RuIrO<sub>4</sub> (010) surface (Cmmm, orthorhombic), 12.6 Å slab by LDA → calculated bandgap 0.00 eV
lithium yttrium fluoride (001) surface (I4<sub>1</sub>/a, tetragonal), 13.3 Å slab by HISS → calculated bandgap 10.06 eV; vs experiment: bulk LiYF4 (I41/a): band gap = 10.5 eV
In<sub>6</sub>TeS<sub>2</sub>Se<sub>3</sub> (Cm, monoclinic), free-standing 2D crystal, 2 monolayers by HSE06+D3(BJ) → calculated bandgap 1.86 eV
ordered InAs<sub>0.5</sub>Sb<sub>0.5</sub> (P-4m2, tetragonal) by r2SCAN → calculated bandgap 0.00 eV; vs experiment: InAs0.5Sb0.5 (alloy, zinc blende, F-43m): band gap = 0.11 eV (film, 5 K, magneto-infrared transmission)
Na2SnI2Cl2 (Cmmm) by DD-r2SCANH → calculated bandgap 3.33 eV
Cs<sub>2</sub>Pt<sub>2</sub>NiSe<sub>4</sub> (110) surface (Fmmm, orthorhombic), 5.7 Å slab by HSE12s → calculated bandgap 0.43 eV
BaIrCu (C2/m, monoclinic) by PBEsol → calculated bandgap 0.00 eV
AlTe (C2/m), sheet, 1 layer by HSE06@PBE → calculated bandgap 2.48 eV